PET-MAD-S 1.6 (machine-learned potential) gives orthorhombic In1 N8 Sc6 Y1 (Cmmm) (remark: without LO-TO splitting) a highest Γ-point phonon frequency of 658 cm^-1.
r2SCAN meta-GGA predicts that tetragonal Co1 Lu1 O1 P1 (P4/nmm) (remark: without LO-TO splitting) has a highest Γ-point phonon frequency of 574 cm^-1.
rVV10 predicts that monoclinic Mg1 O3 Sn1 (P2₁/m) (remark: without LO-TO splitting) has a highest Γ-point phonon frequency of 709 cm^-1.
r2SCAN meta-GGA predicts that tetragonal zircon BiVO₄ (I4₁/amd) (remark: without LO-TO splitting) has a highest Γ-point phonon frequency of 877 cm^-1. In experiments on BiVO4 (I41/amd), the highest zone-centre phonon is 858 cm⁻¹ (Raman).
HSE06 hybrid DFT predicts that Al4PNSb2 (P-4m2) (remark: without LO-TO splitting) has a highest Γ-point phonon frequency of 470 cm^-1.
r2SCAN meta-GGA gives černýite (Cu₂CdSnS₄) (at 6 GPa) (remark: without LO-TO splitting) a highest Γ-point phonon frequency of 381 cm^-1.
HISS predicts that cubic In1 Rh3 (Pm3̄m) (on the lattice of Pt3In) (remark: without LO-TO splitting) has a highest Γ-point phonon frequency of 192 cm^-1.
PET-MAD-S 1.6 (machine-learned potential) gives tetragonal Ag6 Al1 Cd1 (P4/mmm) (remark: without LO-TO splitting) a highest Γ-point phonon frequency of 194 cm^-1.
BLYP predicts that tetragonal Li1 O1 (P4₂/mnm) (-0.8% uniaxial strain along [100]) (remark: without LO-TO splitting) has a highest Γ-point phonon frequency of 811 cm^-1. Experimentally, unstrained Li1 O1 (P63/mmc) has a highest zone-centre phonon of 788 cm⁻¹ (powder, Raman).
DFT-LDA predicts that rhombohedral Bi2Te3 (R-3m) (remark: without LO-TO splitting) has a highest Γ-point phonon frequency of 141 cm^-1. As measured, Bi2Te3 (R-3m) has a highest zone-centre phonon of 133 cm⁻¹ (rhombohedral, 300 K, Raman).
DFT (PBEsol) gives CrB-type VB (Cmcm) (+1.2% biaxial strain in the (100) plane) (remark: without LO-TO splitting) a highest Γ-point phonon frequency of 768 cm^-1.
PET-OMAD-S (machine-learned potential) predicts that orthorhombic Hf2 N3 Ru1 (Immm) (remark: without LO-TO splitting) has a highest Γ-point phonon frequency of 635 cm^-1.
SevenNet-0 (machine-learned potential) gives cubic As1 Bi3 Tl4 (P4̄3m) (remark: without LO-TO splitting) a highest Γ-point phonon frequency of 155 cm^-1.
DFT (PBEsol) predicts that hexagonal Au1 Ga1 O2 (P6₃/mmc) (remark: without LO-TO splitting) has a highest Γ-point phonon frequency of 692 cm^-1.
DFT-LDA gives tetragonal Fe1 Se2 Zn1 (P4̄m2) (remark: not the ground state; without LO-TO splitting) a highest Γ-point phonon frequency of 268 cm^-1.
PET-OMAD-S (machine-learned potential) predicts that InAl4N2As3 (I-4m2) (on the lattice of GaAl4N2As3) (remark: without LO-TO splitting) has a highest Γ-point phonon frequency of 529 cm^-1.
SevenNet-0 (machine-learned potential) gives tetragonal Ag1 Ga1 Mg2 O4 (I4̄2m) (remark: without LO-TO splitting) a highest Γ-point phonon frequency of 605 cm^-1.
HSE06 hybrid DFT gives rhombohedral Ba1 Cd1 Pd1 Sc1 (R3m) (remark: without LO-TO splitting) a highest Γ-point phonon frequency of 213 cm^-1.
HSE06 hybrid DFT gives monoclinic Cs2 F4 In1 Rb1 (P2/m) (remark: without LO-TO splitting) a highest Γ-point phonon frequency of 222 cm^-1.
rev-vdW-DF2 predicts that hexagonal Ag1 Ga1 Hf1 (P6̄m2) (remark: without LO-TO splitting) has a highest Γ-point phonon frequency of 211 cm^-1.
r2SCAN+D3(BJ) gives monoclinic H2 O4 S1 (C2/c) (remark: without LO-TO splitting) a highest Γ-point phonon frequency of 3182 cm^-1.
HSE06 hybrid DFT predicts that tetragonal As2 Ba1 Ir1 Ni1 (I4̄m2) (remark: without LO-TO splitting) has a highest Γ-point phonon frequency of 250 cm^-1.
PET-MAD-S 1.6 (machine-learned potential) predicts that orthorhombic Nb1 O4 Sc1 (Cmc2₁) (+0.8% biaxial strain in the (001) plane) (remark: without LO-TO splitting) has a highest Γ-point phonon frequency of 917 cm^-1.
rVV10 predicts that Ag2Ga2STe3 (P3m1) (remark: without LO-TO splitting) has a highest Γ-point phonon frequency of 260 cm^-1.
PET-MAD-S 1.6 (machine-learned potential) gives hexagonal Ag1 Cu1 In3 La1 (P6̄m2) (remark: without LO-TO splitting) a highest Γ-point phonon frequency of 218 cm^-1.
DFT (PBEsol) gives rhombohedral Ag3 C6 Li1 Na2 (R32) (+1.5% uniaxial strain along [11-20]) (remark: without LO-TO splitting) a highest Γ-point phonon frequency of 1977 cm^-1.
PET-OMAD-S (machine-learned potential) gives tetragonal C4 Nb1 V4 (I4/m) (remark: without LO-TO splitting) a highest Γ-point phonon frequency of 712 cm^-1.
optB88-vdW gives β-Sn (+1.5% uniaxial strain along [100]) (remark: without LO-TO splitting) a highest Γ-point phonon frequency of 118 cm^-1. Measurements on unstrained Sn (β-Sn, I41/amd) find a highest zone-centre phonon of 132.5 cm⁻¹ (Γ5 mode, neutron scattering).
HSE06+D3 gives triclinic Al1 Br5 H2 (P1) (remark: without LO-TO splitting) a highest Γ-point phonon frequency of 2520 cm^-1.
r2SCAN meta-GGA predicts that rhombohedral Cd1 Pb2 S5 Sn2 (R3̄m) (-1.5% biaxial strain in the (0001) plane) (remark: without LO-TO splitting) has a highest Γ-point phonon frequency of 247 cm^-1.
AM05 predicts that orthorhombic Be4 Se1 Te3 (Amm2) (+3% biaxial strain in the (010) plane) (remark: without LO-TO splitting) has a highest Γ-point phonon frequency of 504 cm^-1.
r2SCAN meta-GGA predicts that FrLuSe2 (R-3m) (+1.6% biaxial strain in the (10-10) plane, other dimensions held) (remark: without LO-TO splitting) has a highest Γ-point phonon frequency of 165 cm^-1.